Computed values

Compound  Symmetry  Case  Method  Remark  Result  measured
ordered Hf0.5Zr0.5  P-6m2, hexagonal  at 1.5 GPa  PBEsol  -  a-axis lattice constant 3.155 angstrom; c 5.050 angstrom; ρ 10.29 g/cm^3; ⟨d_NN⟩ 3.113 angstrom; smallest first-neighbour distance of hafnium 3.113 angstrom; longest Hf–neighbour distance in the first coordination sphere 3.155 angstrom  -
scandium gallium aluminum oxide (ScGa2AlO6)  R3, rhombohedral  -  MACE-MPA-0 (machine-learned potential)  -  E_f -2.67 eV per atom  -
strontium manganese oxide (Sr2Mn2O5)  P4/mmm, tetragonal  started as P4/mmm  SCAN  not the ground state  DOS near E_F (about ±0.2 eV) 0.113 states/eV per atom; spin polarization near the Fermi level 44.90 %; maximum atom-resolved spin moment 3.298 Bohr magnetons  Sr2Mn2O5 (Pbam): ordered moment = 3.44 μB (for Mn, at 20 K, by neutron diffraction, on a powder)
SnGeBi2Te5  Cm, monoclinic  +3.6% uniaxial strain along [100]  PBEsol  -  a-axis lattice constant 14.16 angstrom; lattice parameter b 6.169 angstrom; c 9.819 angstrom; ρ 6.955 g/cm^3; ⟨d_NN⟩ 2.951 angstrom; smallest first-neighbour distance of germanium 2.833 angstrom  -
hafnium tungsten oxide (HfWO5)  Amm2, orthorhombic  -  PBE  doubtful: it includes the strain energy of another functional's geometry  E_f -2.56 eV per atom  -
sodium lanthanum hafnium oxide (NaLaHf2O6)  P4/mmm, tetragonal  -  PBEsol  -  E_f -3.33 eV per atom  -
ordered Hf0.5Ti0.5Se2  Cmmm, orthorhombic  +1.5% uniaxial strain along [100]  r2SCAN  -  longest Hf–neighbour distance in the first coordination sphere 2.756 angstrom; average strain perpendicular to the loading direction -0.230 %  -
ordered Mg0.75Zn0.25O  Pm-3m, cubic  +2.25% shear strain between [001] and [110]  r2SCAN  -  electron effective mass m* 0.30 m_0  -
zirconium tantalum carbide (ZrTaC2)  Pmm2, orthorhombic  -1.5% biaxial strain in the (001) plane  LAK  -  DOS near E_F (about ±0.4 eV) 0.244 states/eV per atom  -
LiNbO2 (lithium niobite)  P63/mmc, hexagonal  +2% biaxial strain in the (0001) plane  r2SCAN  -  electron effective mass m* 1.52 m_0  -
Pt2AuAg intermetallic  Pmm2, orthorhombic  -  r2SCAN  -  DOS near E_F (about ±0.2 eV) 0.432 states/eV per atom; mean Fermi speed 7.518 10⁵ m/s  -
titanium tin selenide (TiSn3Se8)  P2/m, monoclinic  -  revTPSS  -  DOS near E_F (about ±0.4 eV) 0.295 states/eV per atom  -
Sr2Cu3InO7  Pmmm  at 2 GPa  PBE  -  longest In–neighbour distance in the first coordination sphere 2.352 angstrom; change in cell volume -1.589 %  -
LaGa2 intermetallic  P6/mmm, hexagonal  -  MS2  -  cell volume per atom 23.4 Å^3/atom  volume = 23.72 Å³/atom (293 K, diffraction)
lithium strontium tantalum sulfide (Li2SrTa2S7)  I4/mmm, tetragonal  -  PET-OMAD-S (machine-learned potential)  -  cell volume per atom 19.7 Å^3/atom  -
wolframite-type scandium tantalate  P2/c, monoclinic  +3% uniaxial strain along [001]  r2SCAN  -  longest O–neighbour distance in the first coordination sphere 2.163 angstrom; average strain perpendicular to the loading direction -0.882 %  -